DFT results

Crystal & Space group & System & expt. & Functional & Remark & Work function Φ [eV] \\
\hline
Mn4AuC2As & P-6m2 & (11-20) surface, 4.4 Å film & - & HSE06 hybrid DFT & - & 4.53 \\
GeP & P-3m1, No. 164 & two-dimensional structure, 4L & - & HSE06+D3(BJ) & doubtful & 4.47 \\
Ti$_{5}$Ni$_{3}$ & P4/mmm, No. 123 & (110) face, film 10.5 angstroms in thickness & - & r2SCAN meta-GGA & - & 3.90 \\
CaCo4In6 & I-42m & (001) surface, 9.5 Å film & - & HSE06 hybrid DFT & - & 4.43 \\
TaSe2 & Cmce & sheet, 3 layers & TaSe2 (P63/mmc): work function 5.5 eV (film, 4 layers, in-situ ultraviolet photoemission) & DFT-LDA & - & 5.71 \\
SrPdRuGe$_{2}$ & I-4m2, No. 119 & (100) face, film 8.4 angstroms in thickness & - & HSE06 hybrid DFT & - & 3.83 \\
MoNi2Zn & - & (110) film, about 7 Å thick & - & DFT (PBEsol) & - & 4.58 \\
In3AlN4 & R-3m & (11-20) surface, 8.0 Å film & - & DFT (PBEsol) & - & 4.49 \\
RuB$_{2}$ & - & (100)-cut slab, with a thickness of about 10 Å & - & HSE06 hybrid DFT & - & 5.05 \\
Sc$_{2}$Hf$_{3}$N$_{4}$ & P-3m1, No. 164 & (10-10) face, film 8.3 angstroms in thickness & - & DFT (PBEsol) & - & 3.70 \\
Co$_{5}$NiAl$_{6}$ & P2/m, No. 10 & (100) face, film 6.0 angstroms in thickness & - & DFT (PBEsol) & - & 4.91 \\
CaPd$_{2}$In$_{7}$ & I4/mmm, No. 139 & (100) face, film 9.2 angstroms in thickness & - & HSE12 & - & 4.06 \\
Ca$_{2}$Ni & Pnma, No. 62 & (010) face, film 7.9 angstroms in thickness & - & HSE12s & - & 2.76 \\
CaRuCoSi$_{2}$ & I-4m2, No. 119 & (100) face, film 8.0 angstroms in thickness & - & DFT (PBEsol) & - & 4.30 \\
La$_{3}$Cu$_{2}$Sn$_{2}$ & Immm, No. 71 & (100) face, film 10.9 angstroms in thickness & - & HSE06 hybrid DFT & - & 3.40 \\
NbW$_{3}$Mo$_{8}$ & Cmmm, No. 65 & (010) face, film 4.7 angstroms in thickness & - & BEEF-vdW & - & 4.26 \\